| Crystal | Symmetry | Case | Functional | Remark | Result | experiment |
|---|---|---|---|---|---|---|
| wurtzite SZn | - | pressurized to 2.5 GPa | PET-OMAD-S (machine-learned potential) | without LO-TO splitting | highest phonon wavenumber at q = 0 (without LO–TO splitting) 354 cm-1 | SZn (F-43m) at ambient pressure: highest zone-centre phonon 278 cm⁻¹ (at 16 K, by Raman scattering) |
| wurtzite CdSe | - | - | DFT (PBEsol) | - | K0 52 GPa | bulk modulus 53.4 GPa |
| rock salt FNa | - | - | revPBE | - | average volume per atom 14 A^3/atom | volume 12.49 Å³/atom (341 K, diffraction) |
| C2TiZr | P4/mmm | - | DFT (PBEsol) | - | K0 243 GPa | - |
| GeO4Sn | I-4m2 | - | PET-OMAD-S+D3(BJ) (machine-learned potential) | - | average volume per atom 12 A^3/atom | - |
| In2PSb | R3m | - | PET-OMAD-S (machine-learned potential) | - | polycrystalline shear modulus in the Voigt-Reuss-Hill approximation 20.75 GPa; polycrystalline Young's modulus (Hill) 54.66 GPa; elastic modulus C11 81.39 GPa; elastic modulus C12 33.78 GPa; elastic modulus C13 31.38 GPa; elastic modulus C33 92.06 GPa | - |
| AlGaP2 | P3m1 | - | DFT (PBEsol) | - | harmonic average of the effective mass of holes over crystal directions 0.320 m_0; polycrystalline shear modulus in the Voigt-Reuss-Hill approximation 47.92 GPa; polycrystalline Young's modulus (Hill) 121.3 GPa; elastic modulus C11 156.7 GPa; elastic modulus C12 57.74 GPa | - |
| beta-Sn | I41/amd | - | DFT (r2SCAN) | - | average volume per atom 27 A^3/atom | volume 27.05 Å³/atom (diffraction) |
| CaP2Ru2 | I4/mmm | keeping the CaNi2P2 lattice | DFT (r2SCAN) | - | c-axis resistivity–mean free path product 11.47 10⁻¹⁶ Ω m² | - |
| MoW2 | I4/mmm | - | EAM (force field) | without LO-TO splitting | highest phonon wavenumber at q = 0 (without LO–TO splitting) 234 cm-1 | - |
| B2 AlCo | Pm-3m | - | DFT (LDA) | - | DOS within ~0.2 eV of EF 0.383 states/eV per atom; average vF 3.066 10⁵ m/s; polycrystalline shear modulus in the Voigt-Reuss-Hill approximation 125.6 GPa; polycrystalline Young's modulus (Hill) 314.1 GPa; elastic modulus C11 325.9 GPa; elastic modulus C12 152.2 GPa | Young's modulus 300 GPa |
| Cu3Pt | Pm-3m | pressurized to 4.5 GPa | MEAM (force field) | - | average volume per atom 12 A^3/atom | - |
| MgAgSb | F-43m | - | PET-OMAD-S (machine-learned potential) | - | average volume per atom 23 A^3/atom | MgAgSb (I-4c2): volume 22.27 Å³/atom (diffraction) |
| GeNiTi half-Heusler | - | - | SCAN | - | average volume per atom 15 A^3/atom | - |
| Al2CNW4 | P-3m1 | - | PET-MAD-S 1.6 (machine-learned potential) | - | average volume per atom 13 A^3/atom | - |
| MgO2Zn | P4/mmm | ε_biax = +2.4% in the (001) plane, all other strains zero | HSE06@PBE | - | calculated direct band gap 4.119 eV | MgO2Zn (alloy, P63mc): band gap 4.5 eV (film) |